formula; space group; case; method; remark; IP [eV]; experimental value
ordered CdSe0.5Te0.5; No. 129; (100) facet, 4.2 Å thin film; DFT (r2SCAN); -; 4.96; -
In2Ga2STe5; Cm; (010) surface, 6.2 Å film; DFT (r2SCAN); doubtful: the cells may differ in a second way, such as a distortion that only some of them made, so their differences needn't come from the stated change; 5.42; -
CaSnO3; Cmcm; (110) surface, 6.0 Å film; hybrid DFT (HSE06); -; 6.17; CaSnO3 (Pnma): ionisation energy = 8.207 eV (film, 17 nm, in situ UPS)
KHSeO3 (potassium biselenite); No. 2; (110) facet, 10.0 Å thin film; TASK; -; 6.55; -
Li2CaI4; No. 12; (110) facet, 8.6 Å thin film; DFT-PBEsol; -; 6.51; -
K2SrZn2S4; No. 12; (010) facet, 4.0 Å thin film; DFT (r2SCAN); -; 4.71; -
SrPtPoO6; No. 149; (11-20) facet, 8.1 Å thin film; rMS-RPBEl; -; 5.62; -
NaNiO2 (sodium nickel dioxide); No. 59; (010) facet, 6.8 Å thin film; r2SCAN+rVV10; -; 4.33; -
LiLuSTe; No. 156; (11-20) facet, 12.2 Å thin film; AM05; -; 4.81; -
SrSnS2; No. 11; (100) facet, 8.4 Å thin film; optB86b-vdW; -; 4.61; -
TlInF3; No. 139; (100) facet, 6.5 Å thin film; DFT-PBEsol; -; 5.41; -
SnPt3S8; No. 10; ultrathin sheet, 1L nanosheet; rVV10; -; 6.31; -
Cd3Zn3S4Se2; No. 5; (100) facet, 12.1 Å thin film; HSE12; -; 6.75; -
ordered GaP0.4Sb0.6; No. 160; (11-20) facet, 8.3 Å thin film; hybrid DFT (HSE06); -; 5.16; -
GaSe (gallium monoselenide); -; ultrathin sheet; BLYP+D3(BJ); -; 5.30; -
AgBiSTe; No. 129; (100) facet, 4.7 Å thin film; DFT (r2SCAN); -; 5.09; -
CuZrF6 (copper(II) hexafluorozirconate); No. 12; (100) facet, 8.6 Å thin film; hybrid DFT (HSE06); -; 9.58; -
CoVO4; No. 12; (001) facet, 5.9 Å thin film; HISS; doubtful; 8.57; -
Hg5SeTe4; Cm; (010) surface, 4.6 Å film; PBEsol+D3; -; 5.20; -
YFBr2; -; neutral vacancy on the Y sublattice in a sheet, 36 atoms/cell; HSE12s; doubtful: the run may have ended in a false, metastable or unconverged electronic or spin state; 7.86; -
NaLuO2; No. 166; (10-10) facet, 3.8 Å thin film; hybrid DFT (HSE06); -; 4.09; -
ordered In0.5Ga0.5Se0.5Te0.5; -; ultrathin sheet; WC; doubtful; 4.86; -
CuInS2 (copper indium disulfide); No. 33; (010) facet, 7.7 Å thin film; hybrid DFT (HSE06); -; 5.96; CuInS2 (I-42d): ionisation energy = 5.05 eV
CdSnCl6; No. 148; (10-10) facet, 9.0 Å thin film; BEEF-vdW; -; 7.75; -